Simulation summary

V$_{12}$NiAl$_3$ (space group Pmmm) was studied in r²SCAN, where its volume per atom equals 13.3 Å³ per atom.
In experiments on Ga4SnSe7 (Pc), the band gap is 2.55 eV. In experiments on Ga4SnSe7 (monoclinic, Pc), the band gap is 2.55 eV (single crystal). Ga$_4$SnSe$_7$ (space group Pmn2$_1$) was studied in r²SCAN+rVV10, where its calculated E$_g$ (direct) equals 2.16 eV and its calculated band-gap energy (incl. SOC) equals 2.11 eV.
La6PtIn2 (space group P-62m) was studied in r²SCAN, where its μ$_{0M}$ equals 0.037 T and its spin polarization of the density of states at the Fermi level equals 16 %.
CaBiBS4 (space group C2/m) was studied in r²SCAN+rVV10, where its effective mass of electrons in the layer plane equals 0.56 mₑ, its m$_e$* (DOS) equals 0.64 mₑ, its effective density of states for electrons at T = 300 K equals 1.3e+19 cm^-3, its ΔE to next CB equals 0.57 eV, its m$_h$* equals 0.70 mₑ and its in-plane effective mass of holes equals 0.52 mₑ.
Within HSE06, Mn$_2$ScO$_4$ (space group Imma) is found to have a calculated E$_g$ (direct) of 2.36 eV.
Within r²SCAN, CsH$_3$P$_2$O$_6$ (space group P$\bar{1}$) is found to have a shortest H–O bond length of 1.01 Å, a shortest P–O bond length of 1.50 Å and a shortest Cs–O bond length of 3.24 Å.
Within r²SCAN+rVV10, Tl2AgAuTe2 (space group P-6m2) is found to have a mean net atomic charge of Tl from Bader analysis of 0.47 e, a mean net atomic charge of Ag from Bader analysis of 0.08 e, a mean net atomic charge of Au from Bader analysis of -0.31 e and a mean net atomic charge of Te from Bader analysis of -0.35 e.
Within r²SCAN, La$_3$Rh$_4$In$_7$ (space group C2/m) is found to have a plasma frequency ω$_p$ of 3.16 eV, an RMS Fermi velocity of 4.20 ×10⁵ m/s, a product of resistivity and mean free path of 21.6 ×10⁻¹⁶ Ω m², a min. plasma freq. of 2.09 eV, a maximum plasma frequency of 4.18 eV and a resistivity–mean free path product along the best axis of 12.8 ×10⁻¹⁶ Ω m².
Al$_4$SnO$_7$ (space group Pmn2$_1$) was studied in HSE06, where its calculated E$_g$ equals 4.67 eV.
Within r²SCAN, MgIrF$_6$ (space group P312) is found to have an average volume of magnesium atoms by Bader partitioning of 4.6 Å^3, an average volume of iridium atoms by Bader partitioning of 11.9 Å^3 and an average volume of fluorine atoms by Bader partitioning of 13.0 Å^3.
NaAgZn$_2$Br$_6$ (space group C2/c) was studied in r²SCAN+rVV10 shifted to the HSE06 gap, where its direct absorption onset at α = 1 μm⁻¹ equals 4.16 eV, its calculated excess of the optical onset over the energy gap equals 0.67 eV, its direct absorption onset at α = 10 μm⁻¹ equals 4.86 eV, its direct absorption coefficient at 589 nm equals 0.00 per μm and its ideal solar conversion efficiency of a 0.5 micron thick PV cell without phonon-assisted absorption equals 0.1 %.
Ag4TeO5 (space group C2/c) was studied in r²SCAN, where its Ag 4d electron count per atom (filled states) equals 9.9, its centre of gravity of the occupied Ag 4d states with respect to the top of the valence band equals -2.34 eV, its Te 5s electron count per atom (filled states) equals 0.7, its centre of gravity of the occupied Te 5s states with respect to the top of the valence band equals -10.42 eV, its Te 5p electron count per atom (filled states) equals 1.3 and its centre of gravity of the occupied Te 5p states with respect to the top of the valence band equals -6.32 eV.